First-principles data

Calculations on ZrBeSi (space group P6<sub>3</sub>/mmc, no. 194) (+0.75% biaxial strain in the (10-10) plane) with DFT (r2SCAN) yield a lowest Γ-point phonon frequency excluding acoustic modes (imaginary reported as negative) of 176.9 cm-1. With PET-OMAD-S+D3(BJ) (machine-learned potential), we obtain for Zr<sub>2</sub>SiN<sub>4</sub> (space group I-42d, no. 122) a lowest Γ-point phonon frequency excluding acoustic modes (imaginary reported as negative) of 129.6 cm-1. With vdW-DF-cx, we obtain for SiSn (space group P6<sub>3</sub>mc, no. 186) a lowest Γ-point phonon frequency excluding acoustic modes (imaginary reported as negative) of 41.73 cm-1. Calculations on MgZnO2 (space group P4/mmm) (+3% biaxial strain in the (001) plane) with rigid-ion Morse (force field) yield a lowest Γ-point phonon frequency excluding acoustic modes (imaginary reported as negative) of 159.3 cm-1. With DFT (PBEsol), we obtain for Sn<sub>4</sub>Ge<sub>3</sub>Si<sub>3</sub> (space group Imm2, no. 44) (+1.5% uniaxial strain along [001]) a computed energy gap of 0.0 eV. Calculations on a two-dimensional (2D) nanosheet of WMoS<sub>2</sub>Te<sub>2</sub> (+4.8% biaxial strain in its plane) with HSE06@PBE yield a valence band maximum below the vacuum level of 5.2 eV. With revPBE, we obtain for cadmium (space group I4/mmm, no. 139) a cell volume per atom of 24 Å³ per atom. Measurements on Cd (P63/mmc) find a volume of 21.59 Å³/atom (diffraction). Calculations on cubic indium nitride (-2% biaxial strain in the (001) plane) with GFN1-xTB (tight binding) (remark: without LO-TO splitting) yield a top zone-centre optical mode of 434 cm-1. As measured, InN (F-43m) has a highest zone-centre phonon of 457 cm⁻¹ (film, Raman scattering). With DFT (PBEsol), we obtain for Pb4C3Ge (space group P-4m2) (-1% biaxial strain in the (001) plane) a cell volume per atom of 21 Å³ per atom. With hybrid DFT (HSE06), we obtain for TiPtS<sub>4</sub> (space group P2/m, no. 10) a computed lowest direct bandgap of 0.983 eV. Calculations on Ti<sub>2</sub>NbN<sub>3</sub> (space group P-3m1, no. 164) (on the lattice of Zr2NbN3) with PW91 yield a density of states within about 0.2 eV of the Fermi energy of 0.568 states/eV per atom. Calculations on Sn3STe2 (space group P-3m1) (+1% uniaxial strain along [0001]) with DFT (PBEsol) yield a cell parameter a of 4.314 Å, a unit-cell parameter c of 10.60 Å, a mass density of 6.255 g/cm³, an average nearest-neighbor distance of 3.020 Å, a minimum first-shell distance around Sn of 2.911 Å and a longest center-to-vertex distance in the Sn coordination polyhedron of 3.132 Å. Calculations on Cs4Au6S5 (space group P31m) with hybrid DFT (HSE06) yield a computed lowest direct bandgap of 3.238 eV. With DFT (r2SCAN), we obtain for Mn2HgPb (space group P4/mmm) (remark: not the ground state) a net magnetic moment μ of 2.1 μB per atom. With DFT (PBE), we obtain for W2GeSi3 (space group I41md) a computed energy gap of 0.0 eV. With PET-OMat-S (machine-learned potential), we obtain for ZrTi3NbN5 (space group I4mm) (+3% biaxial strain in the (001) plane, other dimensions held) an E<sub>strained</sub> − E<sub>unstrained</sub> of 34.27 meV per atom and a mean in-plane stress (negative in compression) of 16.10 GPa. Calculations on lithium niobate (space group Amm2, no. 38) with DFT (r2SCAN) yield a formation energy per atom of -2.7 eV atom⁻¹. Experiment gives LiNbO3 (hexagonal, R3c) a formation enthalpy of -1365.2 kJ/mol (298 K). With PBE0, we obtain for cadmium metavanadate (space group C2/m, no. 12) a computed lowest direct bandgap of 4.804 eV. Calculations on HfSSe (space group P-6m2, no. 187) with vdW-DF-cx (remark: doubtful: it includes the strain energy of another functional's geometry) yield a formation energy per atom of -1.3 eV atom⁻¹. Calculations on zinc-blende GaSb (space group F-43m) (-1.5% uniaxial strain along [111]) with DFT (PBEsol) (remark: without LO-TO splitting) yield a top zone-centre optical mode of 226 cm-1. Experiment gives GaSb (F-43m) a highest zone-centre phonon of 226 cm⁻¹ (by Raman scattering, on a bulk sample). With DFT-LDA, we obtain for IrCoAl<sub>2</sub> (space group Fm-3m, no. 225) (-1% uniaxial strain along [111]) a density of states within about 0.2 eV of the Fermi energy of 0.395 states/eV per atom and a Fermi-surface average of v<sub>F</sub> of 3.676 10⁵ m/s. With PET-MAD-S 1.6 (machine-learned potential), we obtain for YScGaN3 (space group P3m1) (+2% uniaxial strain along [11-20], other dimensions held) an E<sub>strained</sub> − E<sub>unstrained</sub> of 4.943 meV per atom and a uniaxial stress (tension positive) of 6.497 GPa. Calculations on AlNbC2 (space group P63mc) with DFT (PBEsol) (remark: doubtful: the gap is so narrow that the bands may be inverted) yield an effective mass of electrons of 0.36 m_0. With DFT (r2SCAN), we obtain for In3P2As (space group Pmn21) a cell volume per atom of 27 Å³ per atom.